Formula, Space group, observed, Method, Result
tetragonal SiS2, -, volume = 21.34 Å³/atom (diffraction), GGA-PBEsol, volume 21.7 Å³/atom
InAlN2, R-3m, -, GGA-PBEsol, bulk modulus 214 GPa